Simulation summary

optB88-vdW predicts that Mn₂FeSn (space group #216) has a formation energy from the elements of 0.21 eV per atom.

r2SCAN gives CaPt₂Ge₂ (space group #139) a density of states N(E) averaged over approximately EF ± 0.2 eV of 0.468 states/eV per atom, a directionally averaged bare plasma frequency of 5.594 eV, a Drude ħω_p (ab-plane component) of 5.691 eV, a free-carrier plasma energy in the c direction of 5.395 eV, a bulk resistivity × MFP, directional mean of 11.18 10⁻¹⁶ Ω m² and an in-plane ρλ product of 10.30 10⁻¹⁶ Ω m².

PBEsol gives Lu3AuO6 (space group P-1) a formation energy from the elements of -2.78 eV per atom.

MACE-MPA-0 (machine-learned potential) gives Ag4CuAu3Sb4 (space group I-42m) (remark: without LO-TO splitting) a highest optical phonon frequency at Γ of 133 cm^-1.

HSE06 gives LaPdMnGe₂ (space group #119) (at p = 20 GPa) a total magnetic moment per atom of 0.85 Bohr magnetons per atom.

PBEsol gives HfMg5 (space group P2/m) a density of states N(E) averaged over approximately EF ± 0.4 eV of 0.642 states/eV per atom.

PET-OMat-S (machine-learned potential) predicts that Ti₃Si₄C₇ (space group #160) (+2% equibiaxial strain in (101̄0)) has an energy relative to the unstrained structure of 11.10 meV per atom and a direction-averaged in-plane stress σip (positive for tension) of 7.369 GPa.

r2SCAN predicts that Cd2CuInSe4 (space group Cm) has a theoretical E_gap of 0.00 eV. In experiments on Cd2CuInSe4 (alloy, F-43m), the band gap is 1.05 eV.